First-principles data

With r²SCAN, we obtain for Al2NiSi (space group P63/mmc) an electronic DOS in a window of about ±0.2 eV centered on the Fermi energy of 0.481 states/eV per atom. Calculations on MgGeN2 (space group R-3m) (+1% uniaxial strain along [11-20], other dimensions held) with PBEsol+D3 yield a total energy per atom referenced to zero strain of 1.292 meV atom⁻¹ and a σ_uniaxial (tensile > 0) of 4.307 GPa. Calculations on Ba3SiSe3SO (space group Cm, no. 8) with MACE-MPA-0 (machine-learned potential) yield a volume of 30.5 Å³/atom. Calculations on BaPbHfZrO6 (space group Cm, no. 8) with GGA-PBEsol yield a formation enthalpy of -2.97 eV atom⁻¹. With HSEsol, we obtain for Ge3N4 (space group P31c, no. 159) (biaxially strained by +2.4% in the (11-20) plane) a calculated smallest direct gap of 3.534 eV. With GGA-PBEsol, we obtain for PdAuZn (space group I4mm) a wavenumber of the lowest-lying optical phonon at the Brillouin zone centre (negative if imaginary) of 97.47 1/cm, an e-ph resistivity at room temperature (I ∥ ab) of 5.355 μΩ cm, a ρph(300 K) along c of 4.274 μΩ cm, a λ of 0.203 and an electron mean free path λ (300 K) of 22.77 nm. Calculations on HgPb2ZnTe4 (space group C2/m, no. 12) with GGA-PBEsol yield an electronic DOS in a window of about ±0.2 eV centered on the Fermi energy of 0.317 states/eV per atom, a modulus of rigidity (Hill average) of 14.36 GPa, a Hill-averaged Young's modulus of 39.36 GPa, a Hill-averaged Poisson ratio of 0.370, a longitudinal wave speed cL in a polycrystal of 2.849 km/s and a shear sound speed (polycrystalline) of 1.293 km/s. Calculations on HgAsP (space group R3m, no. 160) with GGA-PBEsol yield a lattice constant a of 3.396 Å, a mass density of 7.112 g cm⁻³ and an average nearest-neighbor distance of 2.713 Å. With PET-OMat-S (machine-learned potential), we obtain for ScGaWO6 (space group P-31c, no. 163) a volume of 11.3 Å³/atom. With r²SCAN, we obtain for Ta2TiSi2C5 (space group P3m1, no. 156) (biaxially strained by -1.5% in the (11-20) plane) a volume of 12.2 Å³/atom. With GGA-PBEsol, we obtain for In3AlSbAs3 (space group Pmm2, no. 25) a wavenumber of the lowest-lying optical phonon at the Brillouin zone centre (negative if imaginary) of 48.25 1/cm. Calculations on NaCd2AlSe3S (space group Cm, no. 8) with MACE-MPA-0 (machine-learned potential) yield a volume of 27.7 Å³/atom. With GGA-PBEsol, we obtain for Rb2LiTeH (space group P4/mmm) a wavenumber of the lowest-lying optical phonon at the Brillouin zone centre (negative if imaginary) of -462.1 1/cm, a direction-averaged optical dielectric constant of 4.657 and a long-wavelength refractive index n∞ averaged over polarisation directions of 2.158. Calculations on post-perovskite MgGeO3 (space group Cmcm) (+1% biaxial strain in the (010) plane) with r²SCAN (remark: without LO-TO splitting) yield a highest phonon wavenumber at q = 0 (without LO–TO splitting) of 733 1/cm. Measurements on unstrained MgGeO3 (R-3) find a highest zone-centre phonon of 722 cm⁻¹ (powder, Raman and infrared spectroscopy). Calculations on Mo2H (space group I41/amd, no. 141) (lattice parameters set to V2H values) with GGA-PBEsol yield an electronic DOS in a window of about ±0.4 eV centered on the Fermi energy of 0.658 states/eV per atom. With GGA-PBEsol, we obtain for TaZr3Mo3Al (space group R3, no. 146) (remark: doubtful) a ρ(300 K) of 129.5 μΩ cm. Calculations on Al2AsSb (space group Pmn21, no. 31) with PET-MAD-S 1.6 (machine-learned potential) yield a modulus of rigidity (Hill average) of 33.32 GPa, a Hill-averaged Young's modulus of 83.84 GPa, a Hill-averaged Poisson ratio of 0.258, a hardness (Vickers, empirical estimate) of 5.032 GPa, a longitudinal wave speed cL in a polycrystal of 5.059 km/s and a shear sound speed (polycrystalline) of 2.889 km/s. With HSE, we obtain for SrGa4 (space group Fmmm) a calculated E_gap of 0.00 eV. With DFT-LDA, we obtain for Ba3Sc2ZrO9 (space group P-3m1) (+3% biaxial strain in the (11-20) plane) an electronic DOS in a window of about ±0.4 eV centered on the Fermi energy of 0.812 states/eV per atom. With PBEsol+SOC, we obtain for Sc2PdAl3 (space group R-3m) an electronic DOS in a window of about ±0.2 eV centered on the Fermi energy of 0.747 states/eV per atom. With SevenNet-0+D3(BJ) (machine-learned potential), we obtain for LiAlTe2O8 (space group C2/m) a formation enthalpy of -1.50 eV atom⁻¹. With mBEEF, we obtain for ReFe2Ni (space group P4/mmm, no. 123) (P = 2.5 GPa) (remark: doubtful) a volume of 11.3 Å³/atom. With GGA-PBEsol, we obtain for Ag2LaPtGa (space group I4mm, no. 107) an electronic DOS in a window of about ±0.2 eV centered on the Fermi energy of 0.364 states/eV per atom, a modulus of rigidity (Hill average) of 35.32 GPa, a Hill-averaged Young's modulus of 94.94 GPa, a C11 of 126.2 GPa, a C12 of 93.66 GPa and a C13 of 79.49 GPa. With r²SCAN, we obtain for gamma-TeO2 ([100] axis strained uniaxially by -1.2%) a calculated E_gap of 3.49 eV. In experiments on unstrained TeO2 (P41212), the band gap is 3.58 eV (powder, 295 K, diffuse reflectance).